DFT results

## ZnHfO3 (R3c)
GGA-PBEsol results
lowest optical phonon at the zone centre (negative if imaginary): 78.63 cm⁻¹
mean electronic relative permittivity: 4.831
long-wavelength refractive index (mean over directions): 2.198
birefringence (extraordinary less ordinary index): -0.032

## Sr2ScTaO6 (I4/m)
r²SCAN results
lowest optical phonon at the zone centre (negative if imaginary): -46.18 cm⁻¹
mean electronic relative permittivity: 4.298
long-wavelength refractive index (mean over directions): 2.073
birefringence (extraordinary less ordinary index): 0.019

## GaAsS4 (I-4)
GGA-PBEsol results
lowest optical phonon at the zone centre (negative if imaginary): 80.08 cm⁻¹
mean electronic relative permittivity: 6.407
mean lattice thermal conductivity at 300 K: 3.161 W/(m K)
lattice thermal conductivity across the c axis at 300 K: 2.592 W/(m K)
lattice thermal conductivity along the c axis at 300 K: 4.299 W/(m K)
mean lattice thermal conductivity at 300 K with a single isotope of each element: 3.178 W/(m K)

## V2TiZrN4 (Pmmm)
GGA-PBEsol results
lowest optical phonon at the zone centre (negative if imaginary): 129.2 cm⁻¹

## AuCsO2 (C2/m)
GGA-PBEsol results
lowest optical phonon at the zone centre (negative if imaginary): 48.85 cm⁻¹
onset of strong absorption (10 per μm): 2.990 eV
reflectance at 589 nm: 18.45 %
refractive index at 589 nm: 2.505
extinction coefficient at 589 nm: 0.026
refractive index at 193 nm: 1.800

## Ti2TaAu (Ama2)
GGA-PBEsol results
lowest optical phonon at the zone centre (negative if imaginary): 91.91 cm⁻¹
electron-phonon coupling constant λ: 0.386
electrons' mean free path at 300 K: 4.541 nm

## OsMn2Si (Pmmm), (100)-plane biaxial strain: +1.2%
MACE-MPA-0 (machine-learned potential) results
lowest optical phonon at the zone centre (negative if imaginary): 48.68 cm⁻¹

## Ba5SSe4 (Immm), +1.6% strain applied along the [010] axis
r²SCAN results
lowest optical phonon at the zone centre (negative if imaginary): 50.08 cm⁻¹
mean electronic relative permittivity: 4.655
long-wavelength refractive index (mean over directions): 2.158

## SnCaKRbO4 (P2/m), (001)-plane biaxial strain: +1.5%
GGA-PBEsol results
lowest optical phonon at the zone centre (negative if imaginary): 68.72 cm⁻¹
mean electronic relative permittivity: 3.769
long-wavelength refractive index (mean over directions): 1.942

## CH4 (I-43m), at 1.5 GPa
r2SCAN+D3(BJ) results
lowest optical phonon at the zone centre (negative if imaginary): 255.1 cm⁻¹

## RhIr3Ti2Ta2 (Fmmm)
r²SCAN results
lowest optical phonon at the zone centre (negative if imaginary): 28.43 cm⁻¹

## BeZn2STe2 (P63mc), -3% biaxial strain in the (11-20) plane
GGA-PBEsol results
lowest optical phonon at the zone centre (negative if imaginary): 25.39 cm⁻¹

## SiSn (P-6m2), under an applied pressure of 2 GPa
PET-OMAD-S (machine-learned potential) results
lowest optical phonon at the zone centre (negative if imaginary): 41.43 cm⁻¹
mean lattice thermal conductivity at 300 K: 30.09 W/(m K)
lattice thermal conductivity across the c axis at 300 K: 32.01 W/(m K)
lattice thermal conductivity along the c axis at 300 K: 26.24 W/(m K)
mean lattice thermal conductivity at 300 K with a single isotope of each element: 33.66 W/(m K)

## GaAlN2 (Cm), +0.75% uniaxial strain along [100]
r²SCAN results
lowest optical phonon at the zone centre (negative if imaginary): 159.1 cm⁻¹
mean electronic relative permittivity: 4.772
long-wavelength refractive index (mean over directions): 2.184
experimental value: Al0.5Ga0.5N (alloy, P63mc): electronic permittivity 4.4 (film, in the basal plane, infrared ellipsometry)

## Ag5Fe4 (I4/mmm)
r²SCAN results
lowest optical phonon at the zone centre (negative if imaginary): 66.78 cm⁻¹

## Nb2W3Co4 (P-3m1)
GGA-PBEsol results
remark: doubtful: this method may have relaxed the cell to another structure than the given one
lowest optical phonon at the zone centre (negative if imaginary): 57.81 cm⁻¹

## CuNiRuTa (Pmmm), (001)-plane biaxial strain: -2.4%
HISS results
lowest optical phonon at the zone centre (negative if imaginary): 119.5 cm⁻¹

## In3PAs2 (Imm2)
PET-MAD-S 1.6 (machine-learned potential) results
lowest optical phonon at the zone centre (negative if imaginary): 55.67 cm⁻¹
mean lattice thermal conductivity at 300 K: 30.00 W/(m K)
mean lattice thermal conductivity at 300 K with a single isotope of each element: 30.05 W/(m K)

## CuCoTi (Cmcm)
r²SCAN results
lowest optical phonon at the zone centre (negative if imaginary): 89.19 cm⁻¹

## HgHfF6 (R-3)
SevenNet-0+D3(BJ) (machine-learned potential) results
remark: doubtful: it relaxed to a cell whose proportions differ from the given one's by over 8%
lowest optical phonon at the zone centre (negative if imaginary): 82.60 cm⁻¹

## BaMgB2O5 (C2), +1% biaxial strain in the (100) plane
HSE12s results
lowest optical phonon at the zone centre (negative if imaginary): 99.94 cm⁻¹

## IrTiGeSi (Cmmm)
SevenNet-l3i5 (machine-learned potential) results
lowest optical phonon at the zone centre (negative if imaginary): 23.73 cm⁻¹

## ZnVCaF6 (P312), under biaxial strain of +3.6% in the (0001) plane, other dimensions fixed
MACE-MPA-0 (machine-learned potential) results
lowest optical phonon at the zone centre (negative if imaginary): 118.4 cm⁻¹

## CrFe4Pd (F-43m)
PET-OMat-S (machine-learned potential) results
lowest optical phonon at the zone centre (negative if imaginary): 112.8 cm⁻¹